When a neutral vacant Pt site in Ru6Pt in C2/m, monoclinic (35-atom simulation cell, Ru-rich chemical potentials) is calculated with DFT-PBEsol, the defect formation enthalpy ΔHf is 3.25 eV.
We ran DFT (LDA) on ruthenium metal in Fm-3m, cubic and found that its DOS within ~0.2 eV of EF is 1.069 states/eV per atom and its average band velocity magnitude at EF is 6.858 10⁵ m/s.
We ran r²SCAN+D3(BJ) on ordered Cd0.5Hg0.5O in Pmmn, orthorhombic and found that its average volume per atom is 13.7 Å^3/atom. In experiments on Cd0.5Hg0.5O (C2/m), the volume is 15.04 Å³/atom (diffraction).
We ran DFT (LDA) on a sheet of CuB2C8N8 and found that its maximum site-projected spin moment is 0.648 μ_B.
When TiCo2Al3(1 1 0) surface in P4/mmm, tetragonal (7.9 Å thick layer) is calculated with DFT-PBEsol, the DOS within ~0.2 eV of EF is 0.758 states/eV per atom, the spin polarisation near the Fermi level is -1.86 % and the maximum site-projected spin moment is 0.422 μ_B.
We ran SOGGA on ScMnPd6 in P4/mmm, tetragonal and found that its DOS within ~0.4 eV of EF is 0.841 states/eV per atom, its spin polarisation near the Fermi level is 3.91 % and its maximum site-projected spin moment is 3.899 μ_B.
When a neutral vacant Bi site (8-fold site) in SrMnBi2 in C2, monoclinic (simulation box of 32 atoms) is calculated with DFT-HSE06 (remark: doubtful), the calculated largest Eg near the Fermi energy is 0.451 eV, the calculated occupied-unoccupied gap is 0.451 eV and the total magnetization of the cell is 1 μ_B.
When the (100) surface of Rh4Zn3Sb in I4/mmm (6.5 Å film) is calculated with DFT (LDA), the WF is 4.67 eV.
When a Zr-for-Nb substitution in Ti3Ta4NbC4 in P3m1, trigonal (1-in-4 replacement) is calculated with DFT-HSE06, the DOS within ~0.4 eV of EF is 0.471 states/eV per atom.
We ran GAM on a film, in (100) orientation, of Zr2Ge (t ≈ 8 Å, outermost Ge atoms replaced with Sn) and found that its WF is 3.72 eV.
When the (1 1 0) surface plane of zircon-type praseodymium chromate(V) (10.2 Å thick layer) is calculated with PET-OMat-S (machine-learned potential), the surface energy per unit area is 0.61 J m-2.
When a Cr-for-Ru substitution in RuAl6 in Cmcm, orthorhombic (1-in-4 replacement) is calculated with r²SCAN+rVV10 (remark: doubtful), the energy of substitution is 1.88 eV.
When FrCdP(1 0 0) surface in P4/nmm, tetragonal (9.0 Å thick layer) is calculated with DFT-HSE06, the surface energy per unit area is 0.36 J m-2.
When an Al-for-Ga substitution in Rh2Ga2Ge in P-3m1, trigonal (1-in-12 replacement) is calculated with r²SCAN+SOC (remark: doubtful: it includes the strain energy of another functional's geometry), the energy of substitution is -0.58 eV.
When a Cr-for-vanadium substitution in Zr2VAuN in P4/mmm, tetragonal (25% Cr substitution) is calculated with DFT-HSE06, the DOS within ~0.4 eV of EF is 0.326 states/eV per atom, the spin polarisation near the Fermi level is 12.83 %, the total magnetization of the cell is 9.842 μ_B and the maximum site-projected spin moment is 2.898 μ_B.
When a H-for-O substitution in rhombohedral vanadium trioxide (1-in-24 replacement) is calculated with DFT-r2SCAN, the DOS within ~0.4 eV of EF is 0.437 states/eV per atom, the spin polarisation near the Fermi level is 99.02 %, the total magnetization of the cell is 33 μ_B and the maximum site-projected spin moment is 1.762 μ_B.